optB88-vdW predicts that the $\mathrm{Br_{Se}}$ defect in MoS$_{3}$SeTa in R3m (1 in every 4 substituted) has a N(E) within ~0.4 eV of E$_{F}$ of 0.451 states/eV per atom.
LDA+U predicts that copper(II) tantalate (100) in P-1 (thickness t = 10.9 Å) (remark: not the ground state) has a maximum spin magnetic moment on a single atom of 0.668 μB.
r2SCAN+rVV10 gives a neutral S vacancy in H2ZnSO5 in C2/c (36-atom cell) a total spin magnetic moment of the cell of 6 μB and a maximum spin magnetic moment on a single atom of 1.469 μB.
LDA predicts that Rh substituting for Ir in Y4IrIn in F-43m (1 in 4) (remark: doubtful: it includes the strain energy of another functional's geometry) has a ΔE$_{sub}$ of 0.1 eV.
r2SCAN+rVV10 gives the $\mathrm{Ni_{Pd}}$ defect in Ca$_{2}$CuPd$_{2}$ in C2/m (1 in every 12 substituted) a N(E) within ~0.4 eV of E$_{F}$ of 0.353 states/eV per atom.
HSE06 gives Ir$_{2}$Y$_{5}$ (001) in C2/c (thickness t = 3.5 Å) (remark: doubtful: it includes the strain energy of another functional's geometry) an E$_{surf}$ of 1.1 J m-2.
HSE06 predicts that the (100) surface of Zr8Au in I4/mmm (9.5 Å film) (remark: doubtful: it includes the strain energy of another functional's geometry) has an E$_{surf}$ of 1.8 J m-2.
PET-OMat-S (machine-learned potential) gives MoV$_{3}$ in Cmcm a heat of formation of -0.1 eV/atom.
HSE06 gives the $\mathrm{V_{Cs}}$[0] defect in B$_{3}$CsH$_{3}$ in Fm-3m (periodic cell with 28 atoms) a calculated largest energy gap near the Fermi level of 4.468 eV, a calculated energy separation between the highest filled and lowest empty states of 0.000 eV, a total spin magnetic moment of the cell of 1 μB and a maximum spin magnetic moment on a single atom of 0.023 μB.
TM gives the (110) surface of Ti2MoAu in Fm-3m (11.1 Å film) a calculated band gap of 0.0 eV.
PBEsol predicts that ordered SrPd$_{2}$In$_{0.75}$Ga$_{0.25}$ in Fmm2 has an atomic volume of 23 Å³/atom.
HSE06 predicts that delafossite cuprous aluminate in R-3m has a unit cell dimension a of 2.855 Å and a c-axis length of 16.93 Å. When it is measured, a = 2.854, c = 16.926 Å (delafossite, single crystal, hexagonal setting, single-crystal X-ray diffraction).
r²SCAN gives the $\mathrm{Ge_{Ir}}$[0] defect (4-fold site) in AgGe$_{4}$Ir$_{3}$La$_{2}$ in C222 (periodic cell with 30 atoms) a mean outward relaxation of the nearest neighbours around the defect of 0.164 Å and a largest atomic shift in the host crystal of 0.166 Å.
HSE06 predicts that the $\mathrm{In_{Ga}}$ defect (site 2 of 2) in ordered Ga$_{0.75}$Al$_{0.25}$P in I-42m (1 in every 15 substituted) has a ΔE$_{sub}$ of 0.5 eV.
PET-OMat-S (machine-learned potential) gives Zr4GaPN2 in P-6m2 (remark: without LO-TO splitting) an ω$_{max}$(Γ) of 481 cm⁻¹.
r²SCAN gives Os$_{2}$Pd$_{4}$Ru in C2/m a heat of formation of 0.2 eV/atom.
HSE12s predicts that Bi$_{3}$C$_{2}$Sc$_{6}$ (101) in I4/mmm (thickness t = 13.0 Å) has a calculated band gap of 0.0 eV.
HSE06+D3(BJ) predicts that Hf$_{2}$S$_{8}$SnV in P2/m has a calculated largest energy gap near the Fermi level of 0.719 eV, a calculated energy separation between the highest filled and lowest empty states of 0.719 eV and a maximum spin magnetic moment on a single atom of 1.086 μB.
rVV10 predicts that a 2D sheet of NbS$_{6}$Sn$_{2}$ in C2/m (2-layer slab) has an energy of cleavage of 0.4 J m-2.
LDA gives a sheet of WMoSSe3 in Pm (1 layer) (remark: doubtful: it includes the strain energy of another functional's geometry) a heat of formation of -0.7 eV/atom.
optB88-vdW gives the $\mathrm{Cr_{Mo}}$ defect (site 2 of 2) in Mo$_{2}$S$_{8}$TaV in Pmm2 (1 in every 4 substituted) a N(E) within ~0.4 eV of E$_{F}$ of 0.519 states/eV per atom, a spin polarization ratio near the Fermi energy of -9.27 %, a total spin magnetic moment of the cell of 1.023 μB and a maximum spin magnetic moment on a single atom of 1.029 μB.
r²SCAN gives the (10-10) surface of InTeS2 in R-3m (6.5 Å film) (remark: doubtful) a N(E) within ~0.2 eV of E$_{F}$ of 0.276 states/eV per atom.
PBEsol predicts that YSc2Cu in Cmcm has a lowest zone-centre optic mode frequency (negative when imaginary) of 74.12 cm⁻¹.
PBEsol predicts that a neutral Ga-on-Mn antisite in Mg2MnGaN4 in Pmn21 (32-atom cell) has a total spin magnetic moment of the cell of 4 μB and a maximum spin magnetic moment on a single atom of 1.270 μB.